Simulation summary

Crystal	Space group	Case	Method	Result	lab value
AuCu3-type YIn3	-	-	LDA	formation energy from the elements -0.54 eV atom⁻¹	-
geikielite (magnesium titanate)	-	at 7.5 GPa	GGA-PBEsol	cell volume per atom 9.8 A^3/atom	MgTiO3 (R-3) at ambient pressure: volume 10.25 Å³/atom (diffraction)
K4ICl3	Pm-3m	-	PW91	electron band mass 0.42 m_e	-
α-nickel(II) sulfide	-	-0.8% [1-100] uniaxial strain	GGA-PBEsol	mean transverse strain ε_trans 0.338 %	-